CaNiN (calcium nickel nitride) (space group P4/mmm), under uniaxial strain of +1.6% in the [001] direction | MACE-MPA-0 (machine-learned potential) | atomic volume 15 Å³ per atom [measured: unstrained CaNiN (P42/mmc): volume = 14.98 Å³/atom (diffraction)]
C18H16N2O4 (space group P-1), at 3 GPa | HISS | calculated minimum direct energy gap 3.676 eV | direction-averaged hole mass mh (harmonic mean) 2.462 m_0
P2O5 (diphosphorus pentoxide) (space group P6_3/mmc) | rev-vdW-DF2 | calculated minimum direct energy gap 1.457 eV
RuAg2O2F4 (space group C2/m), -1% (010) biaxial strain | HSE | calculated minimum direct energy gap 2.102 eV